{"compound": "TiSi2-type TiGe2", "system": "(001) biaxial strain, ε = +0.5%", "method": "r2SCAN+SOC", "mean atomic volume [Å^3/atom]": 16.0, "measured": "unstrained TiGe2 (Fddd): volume = 15.97 Å³/atom (diffraction)"}
{"compound": "YIrGa5", "space_group": "P4/mmm", "method": "vdW-DF3-opt2", "mean atomic volume [Å^3/atom]": 18.2}
{"compound": "tetragonal HfAlC2", "space_group": "P4/mmm, #123", "system": "+1.2% axial strain in the [001] direction", "method": "HSE06", "mean atomic volume [Å^3/atom]": 11.5}
{"compound": "CdI2-type MgCl2", "method": "r2SCAN+D3(BJ)", "mean atomic volume [Å^3/atom]": 21.8, "measured": "volume = 22.68 Å³/atom (diffraction)"}
{"compound": "cubic Cs2KRhF6", "space_group": "Fm-3m, #225", "method": "BLYP", "mean atomic volume [Å^3/atom]": 20.2}
{"compound": "tetragonal AlGaSe5", "space_group": "I-4, #82", "method": "SCAN+rVV10", "mean atomic volume [Å^3/atom]": 24.5}
{"compound": "monoclinic SnSi2Ge3", "space_group": "Cm, #8", "system": "(001) biaxial strain, ε = +1%", "method": "PBEsol", "mean atomic volume [Å^3/atom]": 23.8}
{"compound": "rhombohedral SiP", "space_group": "R-3m, #166", "method": "rev-vdW-DF2", "mean atomic volume [Å^3/atom]": 20.4, "measured": "SiP (Cmc21): volume = 20.64 Å³/atom (293 K, diffraction)"}
{"compound": "RuAg4", "space_group": "R-3m", "method": "rMS-RPBEl", "mean atomic volume [Å^3/atom]": 16.4}
{"compound": "tetragonal MnRh2Al3", "space_group": "P4/mmm, #123", "method": "AM05", "mean atomic volume [Å^3/atom]": 12.8}
{"compound": "Fr2RbK3H6", "space_group": "Cm", "method": "PBEsol", "mean atomic volume [Å^3/atom]": 25.9}
{"compound": "rhombohedral ScZn3GaO6", "space_group": "R3m, #160", "method": "MACE-MPA-0 (machine-learned potential)", "mean atomic volume [Å^3/atom]": 12.0}
{"compound": "Y2Sc2Ge2N", "space_group": "I4/mmm", "method": "r2SCAN+SOC", "mean atomic volume [Å^3/atom]": 20.0}
{"compound": "HfZn5", "space_group": "Cmmm", "method": "PBEsol", "mean atomic volume [Å^3/atom]": 15.1}
{"compound": "tetragonal V4CrNi", "space_group": "P4/mmm, #123", "method": "optB86b-vdW", "mean atomic volume [Å^3/atom]": 12.4}
{"compound": "monoclinic ordered Sr0.5Ca0.5SnTe0.5S1.5", "space_group": "Pm, #6", "method": "rev-vdW-DF2", "mean atomic volume [Å^3/atom]": 28.4}
{"compound": "In2Te", "space_group": "Cmcm", "system": "-1% biaxial strain in the (100) plane", "method": "HISS+SOC", "mean atomic volume [Å^3/atom]": 30.2}
{"compound": "monoclinic ordered PbCdS1.5Te0.5", "space_group": "Pm, #6", "system": "+3% axial strain in the [010] direction", "method": "HISS", "mean atomic volume [Å^3/atom]": 30.4}
{"compound": "Ge5Si", "space_group": "I-4m2", "system": "-0.8% biaxial strain in the (001) plane", "method": "PET-MAD-S 1.6 (machine-learned potential)", "mean atomic volume [Å^3/atom]": 22.2}
{"compound": "InS", "space_group": "Pnnm", "system": "-0.5% biaxial strain in the (001) plane", "method": "MACE-MPA-0 (machine-learned potential)", "mean atomic volume [Å^3/atom]": 24.7, "measured": "unstrained InS (Pnnm): volume = 23.29 Å³/atom (diffraction)"}
{"compound": "tetragonal ordered HgS0.5Te0.5", "space_group": "P-4m2, #115", "system": "(001) biaxial strain, ε = +2%", "method": "r2SCAN+rVV10", "mean atomic volume [Å^3/atom]": 30.4}
{"compound": "YAsTe", "space_group": "P4/nmm", "method": "PBEsol", "mean atomic volume [Å^3/atom]": 24.1}
{"compound": "NiAs-type ScTe", "space_group": "P6_3/mmc, #194", "method": "r2SCAN", "mean atomic volume [Å^3/atom]": 25.8}
{"compound": "tetragonal ZrSiS", "space_group": "P4/nmm, #129", "method": "PET-OMAD-S (machine-learned potential)", "mean atomic volume [Å^3/atom]": 16.6, "measured": "volume = 16.95 Å³/atom (diffraction)"}